HSE06 run on Cu2MgGeSe4 in I-4 finished: volume = 22.9 A^3/atom
SevenNet-0 (machine-learned potential) run on IrGe in P6₃/mmc, No. 194 finished: volume = 16.6 A^3/atom [observed: IrGe (Pnma): volume 15.37 Å³/atom (diffraction)]
r2SCAN run on Nb₂AlSb₃ in P4̄m2, No. 115 finished: volume = 20.5 A^3/atom
PET-MAD-S 1.6 (machine-learned potential) run on BeMgSe₂ in C2, No. 5 finished: volume = 21.5 A^3/atom
MACE-MPA-0 (machine-learned potential) run on MgSnPbAs2 in Cm finished: volume = 25.9 A^3/atom
r²SCAN+D3(BJ)-ATM run on N in C222₁, No. 20, at 2 GPa finished: volume = 16.2 A^3/atom
PBEsol run on Ag₃AuSe₂ in R32, No. 155, -1% uniaxial strain along [11-20] finished: volume = 21.3 A^3/atom [observed: unstrained Ag3AuSe2 (I4132): volume 20.62 Å³/atom (diffraction)]
r2SCAN run on PdNiSi in P4/nmm, No. 129 finished: volume = 12.6 A^3/atom
optB88-vdW run on MoO₂ in Fm3̄m, No. 225 finished: volume = 10.1 A^3/atom [observed: MoO2 (P21/c): volume 10.96 Å³/atom (diffraction)]
HSE06 run on Zn₃GaAlS₆ in R3m, No. 160 finished: volume = 19.6 A^3/atom
PBEsol run on ZnSn₂ in Fm3̄m, No. 225 finished: volume = 24.4 A^3/atom
r²SCAN+D3(BJ) run on Nb8Ga in Fmmm finished: volume = 17.4 A^3/atom
OFR2 run on ScAuO₂ in R3̄m, No. 166 finished: volume = 13.7 A^3/atom
rigid-ion Morse (force field) run on MgZrTiO₅ in Cmc2₁, No. 36, at 2 GPa finished: volume = 12.6 A^3/atom
PBEsol run on Zn2AsBr in I-42d finished: volume = 24.4 A^3/atom
vdW-DF-cx run on NOClF₄ in I4cm, No. 108, at 3 GPa finished: volume = 13.1 A^3/atom